Simulation summary

We ran HSE12 on epsilon-iron monosilicide ((001) in-plane biaxial strain of +1%) (remark: doubtful: the k-points may have missed a band edge, or a crossing of bands) and found that its calculated band-gap energy is 1.97 eV. In the lab, unstrained FeSi (ε, B20, P213) shows a band gap of 0.06 eV.
We ran DD-RSH-CAM on CdZnSeTe [R3m] (+1.6% biaxial strain in the (10-10) plane) and found that its calculated band-gap energy is 1.55 eV.
When rhombohedral ordered Mg₀.₇₅Cd₀.₂₅Se [R3̄m, #166] (at the lattice parameters of Mg₃ZnSe₄) is calculated with DFT-HSE06, the calculated band-gap energy is 1.97 eV.
When SnGeSi4 [P3m1] (at 8 GPa) is calculated with PBE0, the calculated band-gap energy is 1.14 eV.
We ran DFT-HSE06 on cubic LaPt₃ [Pm3̄m, #221] and found that its calculated band-gap energy is 0.00 eV.
When MgTe [F-43m] is calculated with DFT-HSE06, the calculated band-gap energy is 3.25 eV. In the lab, it shows a band gap of 3.6 eV.
We ran DFT-HSE06 on rhombohedral Cd₅SSe₂Te₂ [R3m, #160] and found that its calculated band-gap energy is 0.00 eV.
We ran r2SCAN+rVV10 on tetragonal YSc₂GaN [P4/mmm, #123] and found that its calculated band-gap energy is 0.00 eV.
We ran DFT-HSE06 on tetragonal CaAuHg₃ [I4mm, #107] and found that its calculated band-gap energy is 0.00 eV.
When monoclinic Sr₂CdPAs [P2₁/m, #11] is calculated with DFT-HSE06 (remark: doubtful: a reported test of magnetic order or of stability may not show what is said of it), the calculated band-gap energy is 1.43 eV.
When orthorhombic Mn₂FeRu [Pmm2, #25] (under an applied pressure of 4 GPa) is calculated with DFT-HSE06, the calculated band-gap energy is 0.00 eV.
We ran GW (G0W0 from HSE06) on rhombohedral KIrS₂ [R3m, #160] (+3% strain along the [0001] axis, no transverse cell relaxation) and found that its calculated band-gap energy is 2.45 eV.
We ran DD-RSH-CAM+SOC on BaSrAg2S2Se [Cm] and found that its calculated band-gap energy is 2.32 eV.
When orthorhombic PrNiB₂ [Amm2, #38] is calculated with DFT-HSE06 (remark: not the ground state), the calculated band-gap energy is 0.00 eV.
When monoclinic AgHfNbO₅ [C2/c, #15] (at the lattice parameters of AgHfVO₅) is calculated with DFT (LDA), the calculated band-gap energy is 1.97 eV.
We ran DFT-HSE06 on orthorhombic CoNiB₂ [Pmn2₁, #31] and found that its calculated band-gap energy is 0.00 eV.
When triclinic Ag₂AlInSeS₃ [P1, #1] is calculated with DFT-HSE06, the calculated band-gap energy is 2.09 eV.
We ran PBEsol+D3(BJ)+SOC on monoclinic Ca₂CdI₆ [C2/m, #12] and found that its calculated band-gap energy is 2.00 eV.
We ran DFT-HSE06 on tetragonal ScRuCo₂C [P4/mmm, #123] ((001) plane strained biaxially by +2%, remaining dimensions unchanged) and found that its calculated band-gap energy is 0.00 eV.
When BSi2As [I-42d] is calculated with DFT-r2SCAN, the calculated band-gap energy is 0.27 eV.
When cubic TiVMoIr [F4̄3m, #216] is calculated with rMS-RPBEl, the calculated band-gap energy is 0.00 eV.
We ran DFT-HSE06 on w-boron nitride (-2.4% [11̄00] uniaxial strain) and found that its calculated band-gap energy is 6.46 eV. Experiment gives unstrained BN (hexagonal, P63/mmc) a band gap of 6.4 eV (approximate).
When NbNiSn [P63/mmc] is calculated with DFT-HSE06, the calculated band-gap energy is 0.00 eV.
We ran DFT-r2SCAN on orthorhombic Sc₃GeTe₂ [Immm, #71] and found that its calculated band-gap energy is 0.00 eV.
When BaSnN2 [I-42d] is calculated with DFT-HSE06, the calculated band-gap energy is 2.52 eV.
We ran HSE03 on Rh2CdIn [P4/mmm] and found that its calculated band-gap energy is 0.00 eV.
When hexagonal HgSnS₂ [P6₃mc, #186] is calculated with r2SCAN+rVV10, the calculated band-gap energy is 0.53 eV.
We ran DFT-HSE06 on Ca2TaN3 [C2/c] and found that its calculated band-gap energy is 2.27 eV.
We ran vdW-DF3-opt2 on trigonal SrRu₂O₆ [P3̄1m, #162] (strained +1.5% in shear between [11̄00] and [0001]) and found that its calculated band-gap energy is 0.00 eV. Measurements on unstrained SrRu2O6 (P-31m) find a band gap of 0.4 eV (single crystal, 10 K, Ru L3 RIXS).
When TaPd2Al [P4/mmm] is calculated with MS2, the calculated band-gap energy is 0.00 eV.
We ran N12-SX on monoclinic Y₂AlInO₆ [Cm, #8] ((100) in-plane biaxial strain of -1%) and found that its calculated band-gap energy is 4.70 eV.
When NaCl2 [C2/m] is calculated with DFT-HSE06 (remark: doubtful: it relaxed to a cell whose proportions differ from the given one's by over 8%), the calculated band-gap energy is 4.37 eV.